According to HSE06, the (010) surface of La2CoAg in P21/m (8.9 Å film) has a density of states N(E) averaged over approximately E<sub>F</sub> ± 0.2 eV of 0.594 states/eV per atom.

According to PBEsol, a (11-20) thin film of Mg<sub>4</sub>Pt<sub>2</sub>GaGe (about 11 Å thick (on the ordered crystal's own axes), with Ag for the outermost Mg) (remark: doubtful) has a density of states N(E) averaged over approximately E<sub>F</sub> ± 0.2 eV of 0.475 states/eV per atom.

At the r²SCAN level, Hf<sub>3</sub>Cu in P4/mmm, tetragonal shows a density of states N(E) averaged over approximately E<sub>F</sub> ± 0.2 eV of 0.773 states/eV per atom and a ⟨v<sub>F</sub>⟩ of 2.686 10⁵ m/s.

At the HSEsol level, the (110) surface plane of Zr<sub>5</sub>RuCo<sub>4</sub> in P4/mmm, tetragonal (9.0 Å film) shows a density of states N(E) averaged over approximately E<sub>F</sub> ± 0.2 eV of 0.503 states/eV per atom, a DOS spin polarization near E<sub>F</sub> of 4.97 % and a maximum local spin moment of 1.738 μ_B.

According to PBEsol, RhZn8 in I4/mmm has a density of states N(E) averaged over approximately E<sub>F</sub> ± 0.2 eV of 0.258 states/eV per atom.

According to HSEsol, FeCo<sub>3</sub>Pd<sub>2</sub> in P3m1, trigonal has a density of states N(E) averaged over approximately E<sub>F</sub> ± 0.2 eV of 0.428 states/eV per atom, a DOS spin polarization near E<sub>F</sub> of -47.10 % and a maximum local spin moment of 3.338 μ_B.

According to r²SCAN, Heusler TaCo<sub>2</sub>Al has a density of states N(E) averaged over approximately E<sub>F</sub> ± 0.2 eV of 0.206 states/eV per atom, a ⟨v<sub>F</sub>⟩ of 4.962 10⁵ m/s, a DOS spin polarization near E<sub>F</sub> of 100 % and a maximum local spin moment of 1.167 μ_B. Measurements on it find an ordered moment of 0.75 μB (for Co).

According to r²SCAN, a (001) thin film of HfAg (about 13 Å thick, with Zr for the outermost Hf) has a density of states N(E) averaged over approximately E<sub>F</sub> ± 0.2 eV of 1.008 states/eV per atom.

According to r²SCAN, the (100) surface of BaCrS2 in P4/nmm (11.4 Å film) has a density of states N(E) averaged over approximately E<sub>F</sub> ± 0.2 eV of 0.241 states/eV per atom, a DOS spin polarization near E<sub>F</sub> of 100 % and a maximum local spin moment of 3.630 μ_B.

According to rev-vdW-DF2, a (110) thin film of Ti<sub>3</sub>WRu<sub>2</sub> (about 9 Å thick, with Pt for the outermost Ru) has a density of states N(E) averaged over approximately E<sub>F</sub> ± 0.2 eV of 1.022 states/eV per atom.

According to r²SCAN, the (10-11) surface plane of AgSnBi in R-3m, rhombohedral (11.5 Å film) has a density of states N(E) averaged over approximately E<sub>F</sub> ± 0.2 eV of 0.399 states/eV per atom.

At the HSE06+D3(BJ) level, a sheet of Hf2TaSe6 in R-3 (3 layers) shows a density of states N(E) averaged over approximately E<sub>F</sub> ± 0.2 eV of 0.342 states/eV per atom.

According to HSE06, the (001) surface plane of TaW<sub>3</sub>Mo<sub>8</sub> in Immm, orthorhombic (4.7 Å film) (remark: doubtful) has a density of states N(E) averaged over approximately E<sub>F</sub> ± 0.2 eV of 1.310 states/eV per atom.

At the PBEsol level, the (11-20) surface of Sc4PtNi2Au in R-3m (11.4 Å film) shows a density of states N(E) averaged over approximately E<sub>F</sub> ± 0.2 eV of 0.713 states/eV per atom.

At the r²SCAN level, a (100) thin film of Y<sub>2</sub>Au<sub>2</sub>Pb (about 8 Å thick, with Cu for the outermost Au) shows a density of states N(E) averaged over approximately E<sub>F</sub> ± 0.2 eV of 0.637 states/eV per atom.

According to PBEsol, the (101) surface plane of Ta<sub>4</sub>VMn<sub>5</sub> in P4/mmm, tetragonal (8.8 Å film) has a density of states N(E) averaged over approximately E<sub>F</sub> ± 0.2 eV of 0.850 states/eV per atom.

According to TASK, the (100) surface plane of BaIr<sub>2</sub>Sn<sub>2</sub> in P4/nmm, tetragonal (4.5 Å film) has a density of states N(E) averaged over approximately E<sub>F</sub> ± 0.2 eV of 0.436 states/eV per atom.

According to PBEsol, SrRuGe<sub>3</sub> in I4mm, tetragonal has a density of states N(E) averaged over approximately E<sub>F</sub> ± 0.2 eV of 0.555 states/eV per atom.

At the N12 level, Y<sub>3</sub>Au<sub>5</sub> in P-62m, hexagonal shows a density of states N(E) averaged over approximately E<sub>F</sub> ± 0.2 eV of 0.622 states/eV per atom.

At the PBEsol level, the (11-20) surface plane of CoPdNi<sub>5</sub> in R3m, rhombohedral (3.8 Å film) shows a density of states N(E) averaged over approximately E<sub>F</sub> ± 0.2 eV of 1.646 states/eV per atom, a DOS spin polarization near E<sub>F</sub> of -77.35 % and a maximum local spin moment of 1.964 μ_B.

According to TASK, the (100) surface plane of CaPdZn<sub>2</sub>Ge in Imm2, orthorhombic (6.2 Å film) (remark: doubtful: the cell's symmetry or starting geometry may have kept it from a lower structure) has a density of states N(E) averaged over approximately E<sub>F</sub> ± 0.2 eV of 0.403 states/eV per atom.

According to HISS, a (110) thin film of CaYPt<sub>2</sub> (about 10 Å thick (on the ordered crystal's own axes), with Ba for the outermost Ca) has a density of states N(E) averaged over approximately E<sub>F</sub> ± 0.2 eV of 0.387 states/eV per atom.

According to vdW-DF2, the (100) surface plane of BaZn<sub>2</sub>Al<sub>5</sub> in Immm, orthorhombic (10.6 Å film) has a density of states N(E) averaged over approximately E<sub>F</sub> ± 0.2 eV of 0.363 states/eV per atom.

According to HSE06, CaAg2In in P63/mmc has a density of states N(E) averaged over approximately E<sub>F</sub> ± 0.2 eV of 0.361 states/eV per atom.